{"compound": "CoMoRuTi3", "space_group": "P4mm", "system": "+1% biaxial strain in the (001) plane, other dimensions held", "method": "DFT-PBE", "net moment [μB per atom]": 0.06}
{"compound": "Ge2Si2Ti3V", "space_group": "Pmmm", "method": "DFT-PBEsol", "volume [Å³ per atom]": 14.5}
{"compound": "HfTiSi4", "space_group": "Amm2", "system": "-1.5% uniaxial strain along [001], other dimensions held", "method": "DFT-PBE", "mean distance to the nearest neighbour [Å]": 2.538, "shortest distance from Hf to its first shell of neighbours [Å]": 2.675, "longest distance from Hf to its first shell of neighbours [Å]": 2.983}
{"compound": "Hf3O8Ti", "space_group": "Immm", "system": "+3% uniaxial strain along [100], other dimensions held", "method": "DFT-PBEsol", "remark": "doubtful", "energy relative to the unstrained cell [meV/atom]": 14.95}
{"compound": "AlN2Nb", "space_group": "P3m1", "method": "PET-OMat-S (machine-learned potential)", "energy of formation [eV per atom]": -0.91}
{"compound": "NbO5Ta", "space_group": "Pm", "method": "DFT-PBE", "lattice constant a [Å]": 3.868, "lattice constant b [Å]": 3.878, "lattice constant c [Å]": 6.827, "density [g/cm³]": 5.967, "mean distance to the nearest neighbour [Å]": 1.929}
{"compound": "Cd2Zn3SeTe4", "space_group": "R3m", "method": "DFT (LDA)", "mean electron mass [electron masses]": 0.06}
{"compound": "Y4PdGe8", "space_group": "Pmm2", "system": "at 5 GPa", "method": "SevenNet-l3i5 (machine-learned potential)", "volume [Å³ per atom]": 19.9}
{"compound": "MgTe4Y2", "space_group": "P-6m2", "method": "DFT (LDA)", "remark": "without LO-TO splitting", "top optical phonon [cm⁻¹]": 248}
{"compound": "AlC6Ta8Zr", "space_group": "P-6m2", "method": "MACE-MPA-0 (machine-learned potential)", "energy of formation [eV per atom]": -0.58}
{"compound": "triiron silicide", "space_group": "Pm-3m", "method": "DFT (r2SCAN)", "volume [Å³ per atom]": 11.6, "experiment": "Fe3Si (Fm-3m): volume 11.24 Å³/atom (diffraction)"}
{"compound": "C2Ge2PbSi3", "space_group": "P3m1", "method": "DFT (LDA)", "energy of formation [eV per atom]": 0.21}
{"compound": "Cu4Mn2Sc3Si6", "space_group": "Immm", "method": "DFT-PBE", "lattice constant a [Å]": 3.754, "lattice constant b [Å]": 9.568, "lattice constant c [Å]": 12.38}
{"compound": "Pt2Al3", "space_group": "P-3m1", "system": "-2.4% biaxial strain in the (0001) plane", "method": "DFT-PBEsol", "volume [Å³ per atom]": 15.4}
{"compound": "CoPd", "space_group": "R-3m", "system": "+1.5% biaxial strain in the (10-10) plane", "method": "EAM (force field)", "energy relative to the unstrained cell [meV/atom]": 4.914, "mean in-plane stress, positive in tension [GPa]": 3.926}
{"compound": "GeSSe", "space_group": "P6_3mc", "method": "PBE+D3(BJ)", "elastic constant C44 [GPa]": 10.88, "Poisson's ratio (Hill average)": 0.265}
{"compound": "zinc-blende gallium mononitride", "space_group": "F-43m", "method": "DFT-PBEsol", "volume [Å³ per atom]": 11.4, "experiment": "GaN (P63mc): volume 11.52 Å³/atom (diffraction)"}
{"compound": "CCdSSi", "space_group": "P3m1", "method": "MACE-MPA-0 (machine-learned potential)", "elastic constant C11 [GPa]": 44.74, "elastic constant C12 [GPa]": 64.10, "elastic constant C13 [GPa]": 58.23, "elastic constant C33 [GPa]": 145.9, "elastic constant C44 [GPa]": 7.48}
{"compound": "HfZrS4", "space_group": "P-4m2", "method": "DFT-PBE", "calculated band gap [eV]": 0.82}
{"compound": "AlIn2N3", "space_group": "Cmc2_1", "system": "-1.6% biaxial strain in the (100) plane", "method": "PW91", "hole mass (harmonic mean over directions) [m_e]": 0.387, "energy relative to the unstrained cell [meV/atom]": 6.282, "mean in-plane stress, positive in tension [GPa]": -4.262}
{"compound": "BiLiPdRh", "space_group": "F-43m", "method": "DFT-PBEsol", "lattice constant a [Å]": 6.366, "density [g/cm³]": 10.95, "mean distance to the nearest neighbour [Å]": 2.756}
{"compound": "NbMo2CrN4", "space_group": "P2/m", "system": "+0.75% uniaxial strain along [100]", "method": "DFT-PBEsol", "volume [Å³ per atom]": 9.6}
{"compound": "F2NbTe", "space_group": "P4/mmm", "system": "+3.6% biaxial strain in the (001) plane, other dimensions held", "method": "DFT-PBEsol", "density of states within about 0.2 eV of the Fermi level [states/eV per atom]": 0.646, "mean Fermi velocity [10⁵ m/s]": 4.178, "energy relative to the unstrained cell [meV/atom]": 36.78, "mean in-plane stress, positive in tension [GPa]": 6.944}
{"compound": "CdIMgP", "space_group": "P3m1", "system": "-0.5% biaxial strain in the (0001) plane", "method": "r²SCAN+D3(BJ)", "volume [Å³ per atom]": 30.5}